DFT results

When TiCuSiAs (space group #129) is calculated with r²SCAN, the average volume per atom is 14.6 Å^3/atom.
We ran r²SCAN on LiCu3S8 (space group R-3) and found that its average volume per atom is 16.4 Å^3/atom.
When TlSe-type TlInS2 is calculated with r²SCAN, the average volume per atom is 26.1 Å^3/atom. Experiment gives TlInS2 (P63/mmc) a volume of 23.43 Å³/atom (diffraction).
When suredaite (PbSnS3) is calculated with r²SCAN+rVV10, the average volume per atom is 23.5 Å^3/atom.
We ran r²SCAN on Li2PdAs (space group #225) and found that its average volume per atom is 13.6 Å^3/atom.
When Lu3Y2In3 (space group #63) is calculated with r²SCAN, the average volume per atom is 27.8 Å^3/atom.
We ran r²SCAN+rVV10 on Sr3SnSe4 (space group #160) and found that its average volume per atom is 30.1 Å^3/atom.
We ran HSE06 on Fr2GeF6 (space group #225) and found that its average volume per atom is 22.5 Å^3/atom.